| Crystal | Symmetry | experimental value | Functional | Atomic volume [A^3/atom] |
|---|---|---|---|---|
| MgSi₇P₁₀ | #1 | - | r2SCAN | 20.9 |
| CdAl₄P₄Se | #160 | - | r2SCAN | 21.8 |
| TbTh₂Si₂ | #127 | - | r2SCAN | 25.2 |
| Cu₂NiSiO₅ | #15 | - | r2SCAN+U | 10.5 |
| CuCdF4 | I4/mcm | volume 12.21 Å³/atom (293 K, diffraction) | r2SCAN | 12.2 |
| Sb₂TeI | #166 | - | r2SCAN+rVV10 | 35.2 |
| NiAs-type NiBi | #194 | - | PBEsol | 18.9 |
| chalcopyrite CuGaS2 | I-42d | volume 18.72 Å³/atom (diffraction) | r2SCAN | 18.6 |
| Mo₂O₅ | #82 | - | r2SCAN+U | 13.5 |
| ZrTi₂Ni₉ | #166 | - | r2SCAN | 11.9 |
| Sc₄SiS₃ | #139 | - | r2SCAN | 18.4 |
| 2H-WTe₂ | - | - | r2SCAN+rVV10 | 25.7 |
| CdZnMnTe₃ | #44 | - | HSE06 | 32.2 |
| Sm₄O₄Se₃ | #38 | volume 19.02 Å³/atom (293 K, diffraction) | r2SCAN | 19.2 |
| NaInO | #12 | - | r2SCAN | 17.6 |
| La₄AuIn₁₂ | #229 | - | r2SCAN | 26.4 |